compound	symmetry	method	remark	E_form [eV per atom]	measured
Na3Cs3O2Br2	#69	PBE	-	-1.32	-
MoWS4	#187	optB88-vdW	-	-1.18	-
Sn3Si4Ge7	#160	LDA	doubtful: it includes the strain energy of another functional's geometry	0.08	-
HfCdO3	#221	PBE	doubtful: it includes the strain energy of another functional's geometry	-2.16	-
HfLa2PbO6	#14	r2SCAN	doubtful: it includes the strain energy of another functional's geometry	-3.27	-
rutile TiO2	-	rSCAN	-	-3.38	formation enthalpy = -943.9 kJ/mol (298 K, CODATA review of thermochemical data)
NbTa2C3	#164	r2SCAN+D3(BJ)	-	-0.74	-
Cu5In3O4	#12	vdW-DF-cx	-	-0.42	-
Mo2TeSe	#156	rev-vdW-DF2	-	0.12	-
cubic perovskite HfSrO3	-	r2SCAN	doubtful: it includes the strain energy of another functional's geometry	-3.71	HfSrO3 (Pnma): formation enthalpy = -1784 kJ/mol (298 K, Kubaschewski's thermochemical tables)
PdRhFe2	#123	MACE-MPA-0 (machine-learned potential)	not the ground state	-0.03	-
ZrCrCN	#160	r2SCAN+rVV10	not the ground state	-0.97	-
SnGeSSe3	#6	PBE+D3(BJ)	-	-0.29	-
SnNiAg2	#129	PBE	doubtful: it includes the strain energy of another functional's geometry	0.00	-
B6N5P	#155	r2SCAN	doubtful: it includes the strain energy of another functional's geometry	-0.88	-
Co4Rh	#139	MACE-MPA-0 (machine-learned potential)	-	0.05	-
NbZrGeSi	#160	PET-OMat-S (machine-learned potential)	-	-0.47	-
AgAuRh2	#10	revPBE	-	0.23	-
Al2In3NAs4	#160	PET-OMat-S (machine-learned potential)	-	-0.16	-
Cu2CdSnO4	P4mm	rVV10	-	-0.79	-
LaScAl2O6	R32	SevenNet-l3i5+D3(BJ) (machine-learned potential)	-	-3.30	-
Ga2Ba	#129	r2SCAN	-	-0.52	-
BiSb3SeTe5	Imm2	PET-OMAD-S (machine-learned potential)	-	-0.05	-
PbGeCO	P3m1	PBE	doubtful: it includes the strain energy of another functional's geometry	-0.01	-